cubic ordered In0.75Ga0.25Sb in P-43m, no. 215 / CHGNet 0.3.0 (machine-learned potential) / volume 35 Å³/atom
ScCr2 in P63/mmc / WC / volume 14 Å³/atom
Au2P3 in C2/m, at 3 GPa / GGA-PBE / volume 19 Å³/atom; vs measured: Au2P3 (C2/m) at ambient pressure: volume 18.77 Å³/atom (diffraction)
Pt3NiGe2Si2 in Pm / GGA-PBE / volume 15 Å³/atom